DFT results

Q: What does HSE06@PBE give for NaGaTe2 in I4/mcm?
A: The calculated band gap is 0.65 eV.

Task: estimate the PET-OMat-S (machine-learned potential) result for TiMg in Pm-3m, no. 221.
Answer: V/N 18.8 Å^3/atom

Task: estimate the PBE result for LuNbTe₂ in P-3m1, no. 164.
Answer: calculated band gap 0.00 eV

Q: What does WC give for YScInN3 in I4mm (+2% biaxial strain in the (100) plane, other dimensions held) (remark: doubtful)?
A: The m_e* is 0.29 m0.

Q: What does PBE give for MnP-type PdSi in Pnma, no. 62 (at 1.5 GPa)?
A: The average DOS within approximately ±0.2 eV of the Fermi level is 0.236 states/eV per atom.

Task: estimate the PET-MAD-S 1.6 (machine-learned potential) result for InBNSb in P3m1, no. 156.
Answer: V/N 17.4 Å^3/atom

Q: What does r2SCAN give for LuPdIn in P-62m?
A: The V/N is 20.8 Å^3/atom.

Q: What does MACE-MPA-0 (machine-learned potential) give for Pt₂CuAl₆ in P-3m1, no. 164?
A: The V/N is 17.0 Å^3/atom.

Task: estimate the PBE result for PbSiAs₂ in P3m1, no. 156 (remark: doubtful: it includes the strain energy of another functional's geometry).
Answer: formation enthalpy 0.24 eV atom⁻¹

Q: What does PBEsol give for AgAuSn in I4/mmm, no. 139?
A: The a is 4.102 Å, the lattice constant c is 14.06 Å, the ρ is 11.89 g/cm^3, the mean nearest-neighbor separation is 2.769 Å, the minimum first-shell distance around Ag is 2.847 Å and the distance from silver to the furthest atom in its first coordination sphere is 3.101 Å.

Task: estimate the PBE result for ordered Nb₀.₅Ta₀.₅ in P4/mmm, no. 123.
Answer: average DOS within approximately ±0.2 eV of the Fermi level 1.205 states/eV per atom

Q: What does PBEsol give for Mo₂Re₂ZnAl in Cm, no. 8?
A: The average DOS within approximately ±0.2 eV of the Fermi level is 0.555 states/eV per atom.

Q: What does PBE give for Ba₂La₃Ni₃Si₄ in P-62m, no. 189?
A: The net magnetization is 0.00 Bohr magnetons per atom.

Task: estimate the PBEsol result for VPtSi in F-43m, no. 216 (remark: without LO-TO splitting).
Answer: top zone-centre optical mode 292 cm-1

Q: What does PBE+D3(BJ) give for Ag₂Al₂SeS₃ in C2, no. 5?
A: The orientationally averaged effective hole mass (harmonic average) is 0.598 m0.

Q: What does LDA give for VTeSe in P3m1, no. 156?
A: The average DOS within approximately ±0.2 eV of the Fermi level is 0.898 states/eV per atom, the average electron speed at the Fermi level is 2.682 10⁵ m/s, the spin polarization around the Fermi energy is 0.30 % and the largest on-site spin moment is 0.226 Bohr magnetons.

Task: estimate the GW (G0W0@PBE) result for HfO₂ in P4₂/nmc, no. 137.
Answer: calculated smallest direct gap 6.300 eV
In the lab, HfO2 (monoclinic, P21/c) shows a smallest direct gap of 5.61 eV (powder, 300 K, diffuse reflectance).

Task: estimate the PBEsol result for L12 Nb₃Si (remark: without LO-TO splitting).
Answer: top zone-centre optical mode 286 cm-1

Q: What does PBE0@PBE give for InGaAlP3 in Cm (-0.5% uniaxial strain along [010])?
A: The calculated band gap is 2.83 eV.

Task: estimate the r2SCAN result for KBr in Fm-3m, no. 225 (in the KCl lattice).
Answer: calculated band gap 5.55 eV
As measured, unstrained KBr (Fm-3m) has a band gap of 7.4 eV.

Task: estimate the r²SCAN+rVV10 result for Sn₃N₄ in I-43d, no. 220.
Answer: m_e* 0.10 m0

Q: What does PBE give for an isolated sheet of ZrSSe (remark: doubtful)?
A: The E_vac − E_VBM is 6.06 eV.

Q: What does PBE0 give for 2H-CuInO2 in P63/mmc (+1.2% shear strain between [11-20] and [0001])?
A: The calculated band gap is 2.25 eV.

Q: What does LDA give for Mn2FeCo in Pmmm (+1% biaxial strain in the (001) plane)?
A: The net magnetization is 1.57 Bohr magnetons per atom.

Task: estimate the PBEsol result for LaTaO4 in P-4m2.
Answer: formation enthalpy -2.98 eV atom⁻¹

Q: What does PBE+D3(BJ) give for ZnSnN₂ in P-6m2, no. 187?
A: The ρ is 5.922 g/cm^3, the mean nearest-neighbor separation is 1.993 Å, the a is 3.452 Å, the lattice constant c is 5.764 Å and the average Sn-site bond length (3 nearest neighbors) is 1.993 Å.

Q: What does PBE give for ordered Ga₀.₆In₀.₄N in R-3m, no. 166?
A: The calculated smallest direct gap is 0.786 eV.
Experimentally, Ga0.6In0.4N (alloy, P63mc) has a band gap of 2.05 eV (film, optical transmission).

Task: estimate the PBE result for Li2NbTaO6 in R-3 (remark: doubtful).
Answer: orientationally averaged effective hole mass (harmonic average) 1.838 m0

Task: estimate the MACE-MPA-0 (machine-learned potential) result for Pb₃C₂Ge in Imm2, no. 44 (remark: without LO-TO splitting).
Answer: top zone-centre optical mode 401 cm-1

Q: What does PBE give for L10 PdZn in P4/mmm, no. 123 (+1.6% uniaxial deformation along [001], cell otherwise fixed)?
A: The lowest q = 0 optical phonon frequency ν_opt (minus sign if imaginary) is 149.6 cm-1.

Task: estimate the PBEsol result for AlTaO₄ in Pc, no. 7.
Answer: V/N 9.7 Å^3/atom
Measurements on AlTaO4 (C2/m) find a volume of 11.73 Å³/atom (diffraction).

Task: estimate the MACE-MPA-0 (machine-learned potential) result for InScNiO4 in I4mm (remark: without LO-TO splitting).
Answer: top zone-centre optical mode 705 cm-1